{"compound": "Sc3AuO6", "space_group": "P-1", "method": "DFT-PBEsol", "formation enthalpy [eV per atom]": -2.78}
{"compound": "C15 ZrCr2", "space_group": "Fd-3m", "method": "DFT-PBEsol", "cell volume per atom [Å3/atom]": 14.6, "expt.": "volume 15.65 Å³/atom (diffraction)"}
{"compound": "CuRuTa2", "space_group": "P4/mmm", "method": "DFT (r2SCAN)", "cell volume per atom [Å3/atom]": 15.3}
{"compound": "KAu2P", "space_group": "I-42d", "system": "ε_biax = +1.5% in the (001) plane", "method": "hybrid DFT (HSE06)", "remark": "doubtful", "theoretical direct band gap [eV]": 1.641, "hole effective mass (harmonic mean over directions) [m0]": 0.437, "strain energy Es [meV atom⁻¹]": 0.683, "direction-averaged in-plane stress σip (positive for tension) [GPa]": 0.244}
{"compound": "Ti7C2N5", "space_group": "C2/m", "system": "at 12 GPa", "method": "DFT-PBEsol", "cell volume per atom [Å3/atom]": 9.1}
{"compound": "GeSi2", "space_group": "P-3m1", "method": "LAK", "theoretical band gap [eV]": 0.70}
{"compound": "In2Al3As4Bi", "space_group": "I-4m2", "method": "hybrid DFT (HSE06)", "theoretical band gap [eV]": 0.90}
{"compound": "Ba4PtSI2", "space_group": "P2/m", "method": "DFT (r2SCAN)", "formation enthalpy [eV per atom]": -1.73}